trigonal KNaSi₇ in P3m1; PET-OMat-S (machine-learned potential); bulk elastic modulus 34 GPa
rhombohedral HgCdSTe in R3m; PET-OMat-S (machine-learned potential); bulk elastic modulus 40 GPa
L12 NbIr₃, at 7.5 GPa; DFT-PBEsol; bulk elastic modulus 382 GPa
tetragonal SnCSi₆ in P4̄2m; DFT-PBE; bulk elastic modulus 90 GPa
diamond cubic Si in Fd-3m; rev-vdW-DF2; bulk elastic modulus 89 GPa [experiment: bulk modulus = 98 GPa (diamond)]
tetragonal Zr₅CN₄ in I4/m; PET-OMat-S (machine-learned potential); bulk elastic modulus 234 GPa
tetragonal TaP₄ in P4/mmm; MACE-MPA-0 (machine-learned potential); bulk elastic modulus 123 GPa
hexagonal In₂GaAlSe₆ in P6̄m2; PBEsol+D3(BJ)-ATM; bulk elastic modulus 70 GPa
Nb in Im-3m; PW91; bulk elastic modulus 170 GPa [experiment: bulk modulus = 170.3 GPa (bcc, polycrystal, 298 K)]
cubic RuAl in Pm3̄m, same cell size and shape as NiAl; PET-OMat-S (machine-learned potential); bulk elastic modulus 328 GPa [experiment: unstrained RuAl (Pm-3m): bulk modulus = 208 GPa]
Hf3Nb2N5 in R-3m; PET-OMat-S (machine-learned potential); bulk elastic modulus 262 GPa
trigonal HgCd₃S₂Se₂ in P3m1; Stillinger-Weber (force field); bulk elastic modulus 59 GPa
tetragonal Hf₂TiC₃ in I4/mmm; DFT-PBE; bulk elastic modulus 238 GPa
Ag; DFT-PBEsol; bulk elastic modulus 116 GPa [experiment: bulk modulus = 103.6 GPa (single crystal, from (C11+2C12)/3, ultrasonic)]
tetragonal ThSbTe in P4/nmm; SevenNet-0 (machine-learned potential); bulk elastic modulus 64 GPa
purple gold (AuAl₂), same cell size and shape as AuGa₂; r2SCAN+D3(BJ); bulk elastic modulus 100 GPa
cubic Re in Fm3̄m; EAM (force field); bulk elastic modulus 372 GPa [experiment: Re (hcp, P63/mmc): bulk modulus = 372 GPa (earlier compression experiment)]
orthorhombic Cd₃S₂Se in Imm2; PET-OMat-S (machine-learned potential); bulk elastic modulus 50 GPa
InAs; revTPSS; bulk elastic modulus 54 GPa [experiment: bulk modulus = 59.2 GPa (4-coordinated)]
rhombohedral MgB₂ZrO₆ in R3̄; MACE-MPA-0 (machine-learned potential); bulk elastic modulus 131 GPa
cubic perovskite PbSnO3 in Pm-3m; PET-OMAD-S (machine-learned potential); bulk elastic modulus 156 GPa
rhombohedral Mg₂SnGeO₆ in R3; rigid-ion Morse (force field); bulk elastic modulus 165 GPa
MnCdTe2 in P-3m1; PET-OMat-S (machine-learned potential); bulk elastic modulus 47 GPa [experiment: Cd0.5Mn0.5Te (alloy, zincblende, F-43m): bulk modulus = 40 GPa (ultrasonic)]
trigonal CaTiO₂Se in P3m1; DFT-PBE; bulk elastic modulus 100 GPa
rhombohedral Li₂Ni₃Ga in R3̄m; PET-OMat-S (machine-learned potential); bulk elastic modulus 96 GPa
NaCl-type GaN; DFT-r2SCAN; bulk elastic modulus 246 GPa [experiment: bulk modulus = 208 GPa (NaCl type, high-pressure phase, equation-of-state fit, high-pressure X-ray diffraction)]
L12 NbRu₃; r2SCAN+rVV10; bulk elastic modulus 295 GPa
rhombohedral HgZnSeTe in R3m; Stillinger-Weber (force field); bulk elastic modulus 53 GPa
LaBi in Fm-3m; DFT-PBE; bulk elastic modulus 49 GPa [experiment: bulk modulus = 52 GPa (rock salt (B1), powder, high-pressure synchrotron XRD)]
monoclinic RuPdNi₂Si₄ in Pm; SevenNet-0 (machine-learned potential); bulk elastic modulus 160 GPa
trigonal In₂AlP₂As in P3m1; DFT-r2SCAN; bulk elastic modulus 71 GPa
hexagonal MoSeTe in P6̄m2; PET-MAD-S 1.6+D3(BJ) (machine-learned potential); bulk elastic modulus 38 GPa